orthorhombic LaMnCo (space group No. 74)
functional: LDA (VWN)
magnetic moment: 1.02 μB/atom

orthorhombic Ti2NbVO8 (space group No. 47)
functional: HSE06
magnetic moment: 0.16 μB/atom

monoclinic FeCoGeSi (space group No. 4)
functional: PBE
magnetic moment: 0.26 μB/atom

tetragonal CrTi3MoN5 (space group No. 107), on the lattice of CrTi3ZrN5
functional: AM05
magnetic moment: 0.22 μB/atom

L11 CoPt (space group No. 166)
functional: r2SCAN
magnetic moment: 1.11 μB/atom
measured: CoPt (P4/mmm): saturation moment per atom = 1.2 μB (magnetization)

monoclinic Fe3Li3Se4 (space group No. 8)
functional: PBEsol
remark: not the ground state
magnetic moment: 1.07 μB/atom

ilmenite TiFeO3 (space group No. 148), +2% uniaxial strain along [0001]
functional: HSEsol
magnetic moment: 0.80 μB/atom

BiFeO3 (space group R3m)
functional: r2SCAN
magnetic moment: 1.00 μB/atom
measured: BiFeO3 (perovskite): saturation moment per atom = 0.01 μB (in a saturating field, 5 K, weak ferromagnetism of canted antiferromagnet, epitaxial film, SQUID magnetometry)